{"formula": "Cu2CoAl", "sg": "P-3m1", "case": "uniaxial strain ε = +0.75% along [0001]", "xc": "PBE", "mean atomic volume [Å^3/atom]": 13}
{"formula": "Sc6InN7", "sg": "R-3m", "case": "(0001) in-plane biaxial strain of +4.5%, no out-of-plane cell relaxation", "xc": "PBEsol", "⟨σ∥⟩ (tension positive) [GPa]": 19.50}
{"formula": "gamma-TiAl", "sg": "P4/mmm", "case": "at 9 GPa", "xc": "PET-OMAD-S (machine-learned potential)", "mean atomic volume [Å^3/atom]": 15}
{"formula": "HfZr4N5", "sg": "C2/m", "xc": "PBEsol", "crystal density [g cm⁻³]": 8.694, "average nearest-neighbor distance ⟨dNN⟩ [angstrom]": 2.249, "cell length a [angstrom]": 10.66, "cell parameter along the b axis [angstrom]": 3.211, "length of lattice vector c [angstrom]": 7.868, "lattice angle β of the conventional cell [degrees]": 119.5}
{"formula": "PtNi3GeSi3", "sg": "Pm", "case": "under 6 GPa", "xc": "PET-OMat-S (machine-learned potential)", "mean atomic volume [Å^3/atom]": 13}
{"formula": "aluminum arsenide", "case": "uniaxial strain ε = +3% along [001]", "xc": "PBE", "strain-induced change in total energy [meV/atom]": 4.919, "uniaxial tensile stress (negative in compression) [GPa]": 2.310}
{"formula": "zincblende tungsten carbide", "xc": "PBEsol", "formation energy per atom [eV/atom]": 0.5, "experimental value": "WC (α, P-6m2): formation enthalpy = -9.67 kcal/mol (298.15 K)"}
{"formula": "Co2NiSi6", "sg": "P-3m1", "case": "biaxial ε∥ = -1.2%, (11-20) plane", "xc": "MACE-MPA-0 (machine-learned potential)", "mean atomic volume [Å^3/atom]": 13}
{"formula": "R-Nb2O5", "sg": "C2/m", "xc": "WC", "remark": "doubtful: the result may owe much to the strain of another method's geometry", "calculated energy band gap [eV]": 2.4, "experimental value": "Nb2O5 (amorphous): band gap = 3.4 eV"}
{"formula": "Bi6TeSe5", "sg": "P3m1", "case": "-1.5% biaxial strain in the (0001) plane", "xc": "PBE+D3(BJ)", "strain-induced change in total energy [meV/atom]": 3.277, "⟨σ∥⟩ (tension positive) [GPa]": -1.166}
{"formula": "WCo2Al", "sg": "Fm-3m", "case": "antiferromagnetic order between adjacent (110) planes", "xc": "SCAN", "remark": "doubtful: it includes the strain energy of another functional's geometry", "E − E(FM start) [meV per Co atom]": 98.58}
{"formula": "Au2ZnGeS4", "sg": "I-42m", "case": "keeping the Au2ZnSnS4 lattice", "xc": "HSE06", "calculated energy band gap [eV]": 0.5}
{"formula": "scandium aluminate", "sg": "C2/m", "case": "biaxial ε∥ = -2.25%, (001) plane", "xc": "PBE", "remark": "doubtful", "effective mass of electrons [m0]": 1.37}
{"formula": "W4Se3Te5", "sg": "P3m1", "case": "biaxial ε∥ = -0.8%, (0001) plane", "xc": "rev-vdW-DF2", "hole effective mass (harmonic mean over directions) [m0]": 1.920, "strain-induced change in total energy [meV/atom]": 1.754, "⟨σ∥⟩ (tension positive) [GPa]": -1.464}
{"formula": "YCrO3", "sg": "R-3c", "case": "-1.5% biaxial strain in the (0001) plane", "xc": "PBE", "total magnetic moment per atom [μ_B/atom]": 0.0}
{"formula": "TiWSi2", "sg": "Pmm2", "xc": "PBE", "remark": "doubtful: it includes the strain energy of another functional's geometry", "formation energy per atom [eV/atom]": -0.3}
{"formula": "SnSi4Ge5", "sg": "R3m", "case": "-3% biaxial strain in the (0001) plane", "xc": "PBE", "strain perpendicular to the (0001) plane [%]": 1.354}
{"formula": "Cu2PbGeS4", "sg": "I-4", "case": "(001) in-plane biaxial strain of +2.4%, no out-of-plane cell relaxation", "xc": "r²SCAN", "hole effective mass (harmonic mean over directions) [m0]": 0.866, "strain-induced change in total energy [meV/atom]": 9.929, "⟨σ∥⟩ (tension positive) [GPa]": 2.879}
{"formula": "Ba2OI2", "sg": "Ibam", "xc": "LDA", "B0 [GPa]": 31}
{"formula": "LAO", "sg": "Imma", "xc": "PBE", "mean atomic volume [Å^3/atom]": 11, "experimental value": "LaAlO3 (Pm-3m): volume = 11.11 Å³/atom (diffraction)"}
{"formula": "demicheleite-(Cl) (BiSCl)", "sg": "Pnma", "case": "+1.5% biaxial strain in the (001) plane", "xc": "PET-OMat-S+D3(BJ) (machine-learned potential)", "mean atomic volume [Å^3/atom]": 25, "experimental value": "unstrained BiSCl (Pnma): volume = 25.79 Å³/atom (diffraction)"}
{"formula": "CdMg4S5", "sg": "R3m", "xc": "BLYP", "formation energy per atom [eV/atom]": -1.5}
{"formula": "Sr2HfTiO6", "sg": "P4/mbm", "xc": "SevenNet-0 (machine-learned potential)", "mean atomic volume [Å^3/atom]": 13}
{"formula": "zincblende hafnium carbide", "case": "uniaxial strain ε = -1.5% along [001]", "xc": "PET-OMat-S+D3(BJ) (machine-learned potential)", "strain-induced change in total energy [meV/atom]": 1.008, "uniaxial tensile stress (negative in compression) [GPa]": -1.208}
{"formula": "Ga2SeS", "case": "2D form", "xc": "PET-MAD-S 1.6+D3(BJ) (machine-learned potential)", "softest optical mode frequency at q = 0 (negative if unstable) [1/cm]": 61.85}
{"formula": "Ni3Cu3Al2", "sg": "Pmm2", "xc": "PET-OMat-S (machine-learned potential)", "G_VRH [GPa]": 57.72, "aggregate Young's modulus Y (VRH) [GPa]": 154.5, "isotropic Poisson ratio (VRH)": 0.338, "longitudinal acoustic velocity (polycrystalline average) [km s⁻¹]": 5.645, "transverse sound velocity vt of the polycrystalline aggregate [km s⁻¹]": 2.791, "θD^el [K]": 409.9}
{"formula": "wurtzite InSb", "sg": "P63mc", "xc": "LAK", "formation energy per atom [eV/atom]": -0.3, "experimental value": "InSb (F-43m): formation enthalpy = -30.5 kJ/mol (298.15 K)"}
{"formula": "MgHfTa2O8", "sg": "P2", "xc": "MACE-MPA-0 (machine-learned potential)", "remark": "without LO-TO splitting", "highest Γ-point phonon frequency [1/cm]": 819}
{"formula": "GeSb2Se2Te2", "case": "2D form, strained +3.6% along both in-plane axes", "xc": "HSE06@PBE", "remark": "doubtful: the step to a band edge, which was taken from another method's bands, may not hold here", "electron affinity [eV]": 5.7}
{"formula": "CoCu", "sg": "R-3m", "case": "under 10 GPa", "xc": "PBE", "remark": "doubtful: it includes the strain energy of another functional's geometry", "enthalpy relative to the Cmmm phase [meV/atom]": -57.07}
{"formula": "InAl2As3", "sg": "P3m1", "case": "keeping the InAl2Sb3 lattice", "xc": "PBE", "B0 [GPa]": 16}
{"formula": "NbFeCo3Cu3", "sg": "P-4m2", "xc": "WC", "DOS within ~0.2 eV of EF [states/eV per atom]": 0.606, "spin polarisation near the Fermi level [%]": -62.27, "maximum atom-resolved spin moment [μ_B]": 2.830}